First-principles data

| formula | symmetry | system | theory | remark | result | lab value |
|---|---|---|---|---|---|---|
| Ta4CN | P31m | - | PBE+rVV10L | - | DOS near E_F (about ±0.4 eV) 0.330 states/eV per atom | - |
| Hf2Ta2TiSe10 | P3m1 | - | vdW-DF-cx | - | DOS near E_F (about ±0.4 eV) 0.353 states/eV per atom | - |
| W2Sn2S5Te3 | P3m1 | -0.5% biaxial strain in the (0001) plane | rev-vdW-DF2 | - | DOS near E_F (about ±0.4 eV) 0.275 states/eV per atom; energy difference ΔE with respect to the unstrained lattice 0.537 meV atom⁻¹; average in-plane stress (tensile positive) -0.799 GPa | - |
| Ti2Ta3Nb3C4 | P3m1 | -1.5% uniaxial strain along [0001], other dimensions held | DFT (PBEsol) | - | DOS near E_F (about ±0.4 eV) 0.574 states/eV per atom; energy difference ΔE with respect to the unstrained lattice 3.981 meV atom⁻¹; axial stress under uniaxial loading (tensile positive) -6.586 GPa | - |
| Mo6SbSe8 | R-3 | on the lattice of Mo6SbS8 | DFT (PBEsol) | - | DOS near E_F (about ±0.4 eV) 0.364 states/eV per atom | - |
| Bi2Sr2CaCu2O8 | I4/mmm | - | r2SCAN+rVV10 | doubtful | DOS near E_F (about ±0.4 eV) 0.157 states/eV per atom | - |
| Ir4CoCu4Al7 | Cmm2 | - | DFT (PBEsol) | - | DOS near E_F (about ±0.4 eV) 0.417 states/eV per atom; spin polarization ratio near the Fermi energy -39.71 %; highest spin moment of any atom 1.685 μ_B | - |
| Ta2WMoSi8 | Cmm2 | -2% biaxial strain in the (100) plane | DFT (PBE) | - | DOS near E_F (about ±0.4 eV) 0.233 states/eV per atom; energy difference ΔE with respect to the unstrained lattice 19.71 meV atom⁻¹; average in-plane stress (tensile positive) -11.64 GPa | - |
| Fe3Co2Pt | Imma | +1% biaxial strain in the (001) plane, other dimensions held | DFT (PBE) | - | DOS near E_F (about ±0.4 eV) 0.911 states/eV per atom; spin polarization ratio near the Fermi energy -63.80 %; highest spin moment of any atom 2.846 μ_B; average in-plane stress (tensile positive) 4.013 GPa | - |
| Zr5NbN6 | P-3m1 | on the lattice of Ti5NbN6 | TPSS | - | DOS near E_F (about ±0.4 eV) 0.281 states/eV per atom | - |
| iron carbide | Pnma | +1.5% biaxial strain in the (100) plane, other dimensions held | DFT (PBEsol) | doubtful | DOS near E_F (about ±0.4 eV) 0.851 states/eV per atom; energy difference ΔE with respect to the unstrained lattice 6.280 meV atom⁻¹; average in-plane stress (tensile positive) 7.624 GPa | - |
| ZnFeNiO4 | Imma | - | DFT (PBEsol) | - | DOS near E_F (about ±0.4 eV) 0.497 states/eV per atom; highest spin moment of any atom 1.384 μ_B | - |
| MgMn6Sn6 | P6/mmm | spins alternating (0001) planes | DFT (PBEsol) | - | DOS near E_F (about ±0.4 eV) 0.755 states/eV per atom; highest spin moment of any atom 2.462 μ_B | MgMn6Sn6 (P6/mmm): ordered moment = 2.32 μB (powder, for Mn, 2 K, neutron diffraction) |
| ZrTa2Mo3C6 | P2/m | +1.6% biaxial strain in the (001) plane | DFT (PBE) | - | DOS near E_F (about ±0.4 eV) 0.428 states/eV per atom | - |
| FeRu | Pm-3m | +2% biaxial strain in the (001) plane | DFT (PBE) | - | DOS near E_F (about ±0.4 eV) 0.949 states/eV per atom; highest spin moment of any atom 2.494 μ_B | - |
| In3Cu5O4 | Cm | - | DFT (PBEsol) | doubtful | DOS near E_F (about ±0.4 eV) 0.211 states/eV per atom | - |
| RuPd3Si8 | C2/m | at 4.5 GPa | DFT (PBE) | - | DOS near E_F (about ±0.4 eV) 0.240 states/eV per atom | - |
| pentatitanium trisilicide | P63/mcm | - | LAK | - | DOS near E_F (about ±0.4 eV) 0.597 states/eV per atom | - |
| TiV2NbSi8 | Pmm2 | +2% biaxial strain in the (001) plane | r2SCAN meta-GGA | - | DOS near E_F (about ±0.4 eV) 0.495 states/eV per atom; average in-plane stress (tensile positive) 6.246 GPa | - |
| cubic SrVO3 | Pm-3m | no spin | DFT (PBEsol) | - | DOS near E_F (about ±0.4 eV) 0.335 states/eV per atom | - |
| Mo5CrN6 | C2/m | -2% biaxial strain in the (001) plane | DFT (PBEsol) | - | DOS near E_F (about ±0.4 eV) 0.546 states/eV per atom; energy difference ΔE with respect to the unstrained lattice 18.23 meV atom⁻¹; average in-plane stress (tensile positive) -15.62 GPa | - |
| ScAuSi | P-6m2 | - | DFT (PBE) | doubtful | DOS near E_F (about ±0.4 eV) 0.242 states/eV per atom | - |
| W2MoS9 | Cmmm | - | DFT-LDA | - | DOS near E_F (about ±0.4 eV) 0.626 states/eV per atom | - |
| HfTaSSe3 | P3m1 | on the lattice of HfVSSe3 | PBE+D3(BJ) | - | DOS near E_F (about ±0.4 eV) 0.338 states/eV per atom | - |
| In3Al3N4As2 | P3m1 | - | rSCAN | - | DOS near E_F (about ±0.4 eV) 0.053 states/eV per atom | - |
| Ga3B3N5Sb | P3m1 | - | rev-vdW-DF2 | doubtful | DOS near E_F (about ±0.4 eV) 0.244 states/eV per atom | - |
| NbMoGa10 | R-3 | - | PW91 | - | DOS near E_F (about ±0.4 eV) 0.247 states/eV per atom | - |
| NbW3S8 | P-6m2 | -3% biaxial strain in the (0001) plane | GFN1-xTB (tight binding) | - | DOS near E_F (about ±0.4 eV) 0.266 states/eV per atom; energy difference ΔE with respect to the unstrained lattice 21.33 meV atom⁻¹; average in-plane stress (tensile positive) -7.199 GPa | - |
| ZrNb5C6 | R32 | at 3 GPa | DFT (PBE) | doubtful: the average over energy may be far from the value at the Fermi level itself, and can even change the other way | DOS near E_F (about ±0.4 eV) 0.736 states/eV per atom | - |
| TaMoN2 | P-6 | +3% uniaxial strain along [11-20] | DFT (PBE) | - | DOS near E_F (about ±0.4 eV) 0.465 states/eV per atom; energy difference ΔE with respect to the unstrained lattice 8.822 meV atom⁻¹; axial stress under uniaxial loading (tensile positive) 8.506 GPa | - |
| CaMg2 | P63/mmc | - | WC | - | DOS near E_F (about ±0.4 eV) 0.681 states/eV per atom | - |
| CuCo5Se8 | F-43m | on the lattice of CuCo5S8 | DFT (PBEsol) | - | DOS near E_F (about ±0.4 eV) 0.392 states/eV per atom | - |